With r²SCAN, we obtain for Ga11 Hf4 Zn1 in No. 99 a calculated band gap of 0.00 eV. With HSE06, we obtain for As1 Cl1 O4 Sr2 in No. 14 a calculated band gap of 5.74 eV. Calculations on C1 F10 O2 P2 in No. 166 with DD-r²SCANH yield a calculated band gap of 13.13 eV. With G0W0 with spin-orbit coupling, we obtain for CdAl2SiSb4 in I-42m a calculated band gap of 1.42 eV. Calculations on Al1 Ga1 S2 Se1 in No. 164 with HSE06 yield a calculated band gap of 2.83 eV. Calculations on YVO4 in I41/amd with r²SCAN+rVV10 yield a calculated band gap of 3.33 eV. As measured, it has a band gap of 3.8 eV (zircon, single crystal, optical absorption and reflectance). With HSE06, we obtain for Ca3 Ga2 O12 Te2 in No. 1 a calculated band gap of 3.38 eV. With r²SCAN, we obtain for Ag1 C2 Zr4 in No. 194 a calculated band gap of 0.00 eV. Calculations on Bi1 Na1 Se2 in No. 227 with DD-r²SCANH with spin-orbit coupling yield a calculated band gap of 1.56 eV. Calculations on Al6 Cs4 F24 Mg1 in No. 166 with HSE06 yield a calculated band gap of 9.00 eV. Calculations on Ba6IrGa2 in P-62m with r²SCAN yield a calculated band gap of 0.00 eV. With HSE06, we obtain for Cs1 Cu2 Pa1 S4 in No. 12 a calculated band gap of 2.05 eV. Calculations on FeSbO3 in R-3 with r²SCAN+U yield a calculated band gap of 2.05 eV. Calculations on O4 Pb1 Rb4 in No. 2 with G0W0 with spin-orbit coupling yield a calculated band gap of 3.97 eV. Calculations on wurtzite MgTe in No. 186 with HSE06+D3 yield a calculated band gap of 3.57 eV. Experiment gives MgTe (P63mc) a band gap of 3.49 eV (β, wurtzite, direct). With r²SCAN, we obtain for Cu1 Li2 P1 Se4 in No. 82 a calculated band gap of 1.61 eV.